Simulation summary

Crystal	Symmetry	System	Method	Remark	Result	experiment
CuPt-ordered In$_{0.5}$Ga$_{0.5}$P	-	(11$\bar{2}$0) face, 7.9 Å slab	GGA-PBEsol	-	electron affinity 4.11 eV	-
CuZrSiAs	P4/nmm, tetragonal	(100) face, 7.3 Å slab	r²SCAN	doubtful: it includes the strain energy of another functional's geometry	surface energy 1.72 J/m²	-
ordered Sn$_{0.5}$Ge$_{0.5}$O$_{2}$	-	(001)-oriented film, ~8 Å thick ({101} of the parent tetragonal lattice), outermost O replaced by Te	GGA-PBEsol	-	mean distance to the nearest neighbour 2.131 Å; height between the outermost atoms 12.27 Å; distance from a replaced site to the nearest atom of the rest of the film 3.585 Å	-
ordered Sc$_{0.4}$In$_{0.4}$Al$_{0.2}$N	Imm2, orthorhombic	(010) face, 9.2 Å slab	LDA	-	calculated smallest direct gap 1.010 eV	-
BaSrTiPbO6	Pmm2	-	GGA-PBE	doubtful	hole mass (harmonic mean over directions) 1.323 m_e; shear modulus (Hill average) 49.06 GPa; Young's modulus (Hill average) 125.0 GPa; Poisson's ratio (Hill average) 0.274; longitudinal speed of sound in a polycrystal 4.919 km/s; transverse speed of sound in a polycrystal 2.745 km/s	-
CoFeB	Fmmm, orthorhombic	(110) face, 7.2 Å slab	GGA-PBE	-	density of states within about 0.2 eV of the Fermi level 0.763 states/eV per atom; spin polarisation near the Fermi level -37.57 %; largest spin moment on one atom 2.742 μB	-
KNaTe	Pnma	(001) surface, 9.4 Å film	BLYP	-	electron affinity 0.88 eV	-
greenockite (cadmium monosulfide)	-	(10$\bar{1}$0) face, 3.6 Å slab	MACE-MPA-0 (machine-learned potential)	-	surface energy 0.23 J/m²	-
ordered Sc$_{0.75}$In$_{0.25}$N	Cmmm, orthorhombic	neutral vacant nitrogen site (next to 1 In and 5 Sc), supercell of 32 atoms	GGA-PBEsol	doubtful	net spin moment of the cell 0.325 μB; largest spin moment on one atom 0.031 μB	-
GaIn$_{2}$P$_{3}$	Imm2, orthorhombic	(100) face, 4.0 Å slab	HSE06@PBE	-	electron affinity 3.40 eV	-
BeLiAs	P4/nmm, tetragonal	(100) face, 7.5 Å slab	GGA-PBEsol	-	ionization energy 4.09 eV	-
α-quartz GeO2	P3221	(0001) surface, 7.7 Å film	GGA-PBE	-	ionization energy 8.21 eV	-
CsCl-type ZnTi	-	(110) face, 8.8 Å slab	GGA-PBEsol	-	work function 4.64 eV	-
monoclinic chromic chloride	-	-	rev-vdW-DF2	-	largest spin moment on one atom 2.842 μB	CrCl3 (R-3): ordered moment 2.86 μB (single crystal, for Cr, 5.5 K, single-crystal neutron diffraction)
Al$_{5}$Cu$_{4}$Ag	Cm, monoclinic	neutral silver on the copper site (next to 2 Ag, 7 Al and 3 Cu), supercell of 30 atoms	GGA-PBE	-	density of states within about 0.4 eV of the Fermi level 0.199 states/eV per atom	-
CuPtAl6	P4/mmm	-	PET-OMat-S (machine-learned potential)	-	energy of mixing from CuAl3 and PtAl3 in the Pm-3m structure 6.598 meV/atom	-